crystal	symmetry	system	measured	theory	remark	result
MgPbS2	P3m1	-	-	HSE06	-	calculated minimum direct band gap 2.296 eV
GaSc5N6	P2/m	-	-	PET-MAD-S 1.6 (machine-learned potential)	-	G_Hill 145.8 GPa; Hill Young's modulus EH 353.3 GPa
Al3In3P4As2	Cm	+0.8% (010) biaxial strain	-	PBEsol+D3	-	orientationally averaged effective hole mass (harmonic average) 0.248 mₑ
Co2TbP2	P4/nmm	-	-	PBE	-	unit-cell parameter a 3.921 angstrom; c lattice constant 9.068 angstrom
SnO2 (stannic oxide)	P3221	-	-	WC	doubtful	orientationally averaged effective hole mass (harmonic average) 3.873 mₑ
NbTaC2	P-1	-	-	MS2	-	density of states N(E) averaged over approximately EF ± 0.4 eV 0.328 states/eV per atom
Nb2HfSi6	C222	-	-	PET-OMAD-S (machine-learned potential)	-	bulk modulus B 153 GPa
Nb3AsP2	Cm	Cm order with 50% unlike pairs	-	r²SCAN	-	energy relative to the Cm ordering with 42% unlike pairs -0.617 meV atom⁻¹
ZrC (zirconium monocarbide)	R3m	-	ZrC (Fm-3m): volume = 12.98 Å³/atom (298 K, diffraction)	PBE	-	mean atomic volume 16.3 Å³ per atom
RhFeO4	-	2D form, in the unit cell of FeCoO4	-	LDA	-	work function Φ 7.70 eV
Al2InSc4N7	R3m	under uniaxial strain of -0.75% in the [1-100] direction	-	PBE	-	mean atomic volume 10.8 Å³ per atom
VScF6	P-31m	-	-	r²SCAN	doubtful: it includes the strain energy of another functional's geometry	ΔHf -3.48 eV atom⁻¹
β-trisilicon tetranitride	-	-	Si3N4 (amorphous): band gap = 5.0 eV (298 K)	HSE06	-	calculated band gap 5.74 eV
t-hafnium dioxide	-	-	HfO2 (amorphous): band gap = 5.7 eV (electron energy loss spectroscopy)	GW (G₀W₀@PBE)	-	calculated band gap 6.16 eV
Ga5InP5As	P3m1	under uniaxial strain of -1% in the [0001] direction	-	PBE	-	average transverse strain 0.190 %
Zn5MgO6	Cm	under uniaxial strain of +3.6% in the [001] direction	-	HSE06@PBE	-	calculated band gap 2.72 eV
SiO2 (silicon dioxide)	Cc	under uniaxial strain of +1% in the [010] direction	-	PBE	-	ΔE vs. the undeformed cell 0.110 meV atom⁻¹; uniaxial stress (tension positive) 0.430 GPa
Ca2Hg2CSe	P-6	-	-	PET-OMat-S (machine-learned potential)	-	lowest zone-center optical phonon frequency (negative if imaginary) -64.92 cm-1
SnGe3Se4	R3m	-	-	vdW-DF-cx	-	relative energy E_rel (reference: Cm ordering) 9.301 meV atom⁻¹
Al2RhIr	P4/mmm	-	-	PBEsol	without LO-TO splitting	top zone-centre optical mode 427 cm-1
AlCuPt2	P4/mmm	under uniaxial strain of +3% in the [110] direction	-	LDA	-	density of states N(E) averaged over approximately EF ± 0.2 eV 0.172 states/eV per atom; average Fermi velocity 6.447 10⁵ m/s; ΔE vs. the undeformed cell 8.388 meV atom⁻¹; uniaxial stress (tension positive) 6.586 GPa
In2AlAsSb2	P3m1	-	-	PET-OMat-S (machine-learned potential)	-	bulk modulus B 42 GPa
BaSrIrO4	I4mm	+1.6% biaxial strain in the (001) plane	-	vdW-DF-C09	-	calculated band gap 0.00 eV
InCl (indium monochloride)	-	2D form	-	PBE	-	me* 0.35 mₑ